DFT results

Crystal & Symmetry & Case & measured & Functional & Remark & ΔE$_f$ [eV atom⁻¹] \\
\hline
GaGeSbS$_4$ & I$\bar{4}$m2 & - & - & MACE-MPA-0 (machine-learned potential) & - & -0.22 \\
TiNbCo$_6$ & P4/mmm & - & - & r²SCAN & - & -0.05 \\
Cu$_5$Zn$_2$O$_7$ & C2/m & - & - & WC & doubtful: it includes the strain energy of another functional's geometry & -0.88 \\
cubic CsPbBr3 & Pm-3m & - & - & LDA & - & -1.50 \\
CdSnCl$_4$ & C2/m & - & - & WC & doubtful: it includes the strain energy of another functional's geometry & -1.04 \\
SrBaHf2O6 & Fm-3m & - & - & PBE & doubtful: it includes the strain energy of another functional's geometry & -3.28 \\
PbAl$_2$ZrO$_6$ & I$\bar{4}$2m & - & - & MACE-MPA-0+D3(BJ) (machine-learned potential) & - & -2.78 \\
W$_4$S$_5$Se$_3$ & Pm & Pm ordering, 35% unlike pairs & - & PBE+D3(BJ) & - & -0.79 \\
AgHP$_2$O$_6$ & R32 & - & - & PBEsol & - & -0.86 \\
AlNbC$_2$ & P$\bar{6}$ & - & - & PBE & - & 0.41 \\
AgSn$_2$ & I4/mmm & - & - & PBE & - & 0.04 \\
Y$_4$Mn$_3$ZnO$_{12}$ & P$\bar{1}$ & - & - & PBE+U & - & -2.99 \\
In8Se5S3 & P3m1 & - & - & MACE-MPA-0+D3(BJ) (machine-learned potential) & - & -0.54 \\
BTaC2 & R3m & - & - & r²SCAN & doubtful: it includes the strain energy of another functional's geometry & 0.47 \\
HfNb$_3$CN$_3$ & Amm2 & - & - & rVV10 & doubtful: it includes the strain energy of another functional's geometry & -1.05 \\
Ta$_2$V$_3$CN$_4$ & P3m1 & - & - & r²SCAN & doubtful: it includes the strain energy of another functional's geometry & -1.09 \\
HfMoTi$_2$O$_8$ & P2 & - & - & PBEsol & doubtful: it includes the strain energy of another functional's geometry & -2.95 \\
V2SbO5 & I41/amd & - & - & PBE+U & - & -2.01 \\
Sc2Cd3SnO8 & Cm & - & - & SevenNet-0+D3(BJ) (machine-learned potential) & - & -2.05 \\
gadolinium pyrogermanate (Gd$_2$Ge$_2$O$_7$) & Fd$\bar{3}$m & - & - & PBE+U & - & -2.98 \\
cubic strontium stannate & Pm$\bar{3}$m & - & - & PBEsol & - & -2.31 \\
hafnium titanate (HfTiO$_4$) & R$\bar{3}$m & - & HfTiO4 (orthorhombic alpha-PbO2 type, disordered, Pbcn): formation enthalpy = -2034 kJ/mol (powder, 298 K, oxide-melt solution calorimetry with tabulated oxide enthalpies) & PBEsol & - & -3.21 \\
TaNbO$_5$ & P1 & P1 ordering, 33% unlike pairs & - & optB88-vdW & - & -3.11 \\
BiVAl$_2$O$_6$ & R3 & - & - & PBE & doubtful: it includes the strain energy of another functional's geometry & -2.15 \\
Pb$_2$HgSe$_3$ & P$\bar{3}$m1 & - & - & PBE & - & -0.38 \\
Ga$_3$AlPSb$_3$ & Cm & - & - & PBE & - & -0.20 \\
Hg$_3$S$_2$Se & P3m1 & - & - & r²SCAN & doubtful & -0.20 \\
TiTaSi$_4$ & Amm2 & - & - & r²SCAN & doubtful: it includes the strain energy of another functional's geometry & -0.40 \\
Y3Sc4N7 & R-3m & R-3m order with 43% unlike pairs & - & PBE & doubtful: it includes the strain energy of another functional's geometry & -1.79 \\
Ni4AgCoSn2 & R3m & - & - & PET-OMat-S (machine-learned potential) & - & 0.04 \\
GeSnS$_3$Se & P3m1 & - & - & r²SCAN & doubtful: it includes the strain energy of another functional's geometry & -0.30 \\
Mg$_2$GePBr$_3$ & P4/mmm & - & - & PBE+D3 & - & -0.92 \\